DFT results

[HSE06] HfFe5 in F-43m, cubic, at 7.5 GPa: net magnetic moment = 2.04 μB/atom
[r2SCAN] SrGa2Si2 in P-3m1, trigonal: volume = 22.4 Å³/atom
[PBEsol] In3GaAlN5 in R3m: elastic Debye temperature = 454.1 K
[HSE06] InAl3P3As in Pm, monoclinic, on the lattice of GaAl3P3As (remark: without LO-TO splitting): highest zone-center phonon frequency = 476 cm-1
[LDA] CsAuC2 in P4/mmm, tetragonal: theoretical smallest direct gap = 1.543 eV
[r2SCAN+SOC] BaLu2As2 in I4/mmm, on the lattice of BaSc2As2: density of states within about 0.2 eV of the Fermi level = 0.760 states/eV per atom
[HSE06] Mg2Cd2HgTe5 in Imm2, orthorhombic, +1.6% biaxial strain in the (100) plane: theoretical band gap = 1.65 eV
[r2SCAN] K2CdO2 in I4/mmm: volume = 21.3 Å³/atom; vs expt.: K2CdO2 (Pbcn): volume = 19.20 Å³/atom (diffraction)
[HSE06] AlNO4 in P2_1, monoclinic: theoretical smallest direct gap = 7.915 eV
[PBEsol] LiPN2 in I-42d: elastic constant C13 = 118.3 GPa, elastic constant C33 = 204.0 GPa, elastic constant C44 = 153.9 GPa, Poisson's ratio (Hill average) = 0.214, longitudinal speed of sound in a polycrystal = 9.605 km/s, transverse speed of sound in a polycrystal = 5.794 km/s
[MACE-MPA-0 (machine-learned potential)] Rh5Ni in P4/mmm, tetragonal, at 4 GPa (remark: without LO-TO splitting): highest zone-center phonon frequency = 232 cm-1
[rVV10] Sc2SiGeSe6 in R3, rhombohedral, -4.5% biaxial strain in the (0001) plane, other dimensions held: energy relative to the unstrained cell = 41.50 meV/atom, mean in-plane stress, positive in tension = -6.439 GPa